Calculated properties

Mn5Fe2Co3 [P4/mmm, tetragonal], biaxially strained by -2% in the (100) plane
functional: GGA-PBEsol
net magnetization: 1.77 μ_B/atom

HfNbSnS6 [Cm, monoclinic]
functional: rev-vdW-DF2
near-Fermi-level density of states (DOS, window half-width ≈ 0.2 eV): 0.290 states/eV per atom

MnPt9Au2 [P4/mmm, tetragonal]
functional: PET-OMat-S (machine-learned potential)
heat of formation: -0.09 eV per atom

Sc2Ni9Ga [P4/mmm, tetragonal], biaxially strained by -2.4% in the (001) plane
functional: LDA
net magnetization: 0.04 μ_B/atom

Fe2Mn [P-3m1]
functional: PBEsol+SOC
calculated band gap Eg: 0.00 eV

Nb6C5N [P-31m], -0.5% biaxial strain in the (0001) plane
functional: r²SCAN
length of lattice vector a: 5.329 Å
lattice parameter c: 5.382 Å
ρ_calc: 7.921 g cm⁻³
average distance from each atom to its closest neighbor: 2.222 Å
minimum distance from C to its nearest neighbors: 2.216 Å
maximum distance from C to its first-shell neighbors: 2.239 Å

Pt7In3 [C2/m, monoclinic], uniaxially strained by +1.6% along [010], zero transverse strain
functional: r²SCAN
average distance from each atom to its closest neighbor: 2.805 Å
minimum distance from In to its nearest neighbors: 2.761 Å
maximum distance from In to its first-shell neighbors: 3.153 Å

LaBiCu2O4 [P-3m1], on the lattice of LaYCu2O4
functional: r²SCAN
mh* (harmonic average over directions): 2.061 m0
Voigt–Reuss–Hill shear modulus: 13.98 GPa
Hill-averaged Young's modulus: 40.57 GPa
elastic tensor component C11: 175.1 GPa
elastic tensor component C12: 99.23 GPa

C24H56BiI9N4 [P-1, triclinic], +3% strain applied along the [010] axis
functional: GGA-PBEsol
remark: doubtful
mh* (harmonic average over directions): 2.951 m0

Rb2AgF5 [P4/mmm, tetragonal], -1.5% strain applied along the [100] axis
functional: HSE06
remark: doubtful
calculated lowest direct bandgap: 0.474 eV

Cr11Si5 [Pm-3m, cubic]
functional: GGA-PBEsol
remark: doubtful
near-Fermi-level density of states (DOS, window half-width ≈ 0.4 eV): 0.993 states/eV per atom
spin polarization near the Fermi level: -20.91 %
Voigt–Reuss–Hill shear modulus: 71.53 GPa
Hill-averaged Young's modulus: 193.4 GPa
elastic tensor component C11: 269.6 GPa
elastic tensor component C12: 191.7 GPa

VRh3 [Pm-3m, cubic]
functional: TPSS
near-Fermi-level density of states (DOS, window half-width ≈ 0.2 eV): 0.587 states/eV per atom
average vF: 4.864 10⁵ m/s

Nb3HfSi2Sn2 [P-6m2, hexagonal]
functional: PET-OMat-S (machine-learned potential)
remark: without LO-TO splitting
maximum zone-center phonon frequency (no LO-TO splitting): 421 cm^-1

CdSnSTe [Cm, monoclinic]
functional: OFR2
atomic volume: 25.4 Å^3/atom

Rh4NiAgZn6 [I4/mmm, tetragonal]
functional: r²SCAN
heat of formation: -0.34 eV per atom

FeMn2Pt3 [P3m1, trigonal]
functional: optPBE-vdW
remark: not the ground state
net magnetization: 1.76 μ_B/atom

Na3SbTe4 [I-43m, cubic]
functional: GGA-PBEsol
longitudinal acoustic velocity (polycrystalline average): 2.370 km/s
transverse sound velocity vt of the polycrystalline aggregate: 1.091 km/s
elastic-constant Debye temperature TD: 116.7 K

Mo2W2S7Te [P3m1, trigonal]
functional: rev-vdW-DF2
heat of formation: -0.87 eV per atom

Mg3SnSi2O8 [C2/m, monoclinic]
functional: DD-RSH-CAM
calculated band gap Eg: 4.36 eV

Cs2TeO2F4 [I4/mmm, tetragonal], external pressure of 3 GPa
functional: HSE06
remark: doubtful: two programs disagree under PBEsol
length of lattice vector a: 6.030 Å
average distance from each atom to its closest neighbor: 2.142 Å
(V − V0)/V0: -13.02 %

WC-type zirconium monotelluride, -2.4% strain applied along the [11-20] axis
functional: r²SCAN
length of lattice vector a: 3.802 Å
lattice parameter c: 3.895 Å
ρ_calc: 7.567 g cm⁻³
average distance from each atom to its closest neighbor: 2.918 Å
minimum distance from Zr to its nearest neighbors: 2.918 Å
maximum distance from Zr to its first-shell neighbors: 2.932 Å
measured: unstrained ZrTe (P-6m2): a = 3.763, c = 3.862 Å (diffraction)

M-YTaO4 [C2/c]
functional: LDA
remark: doubtful: it includes the strain energy of another functional's geometry
heat of formation: -3.66 eV per atom
measured: formation enthalpy = -2067 kJ/mol, or -3.571 eV/atom (powder, 298 K, oxide melt solution calorimetry)

Nb2CoNi2Si4 [P3m1]
functional: r²SCAN
heat of formation: -0.20 eV per atom

Mg2ZrPbO6 [R3, rhombohedral]
functional: GGA-PBEsol
static dielectric constant κ: 16.7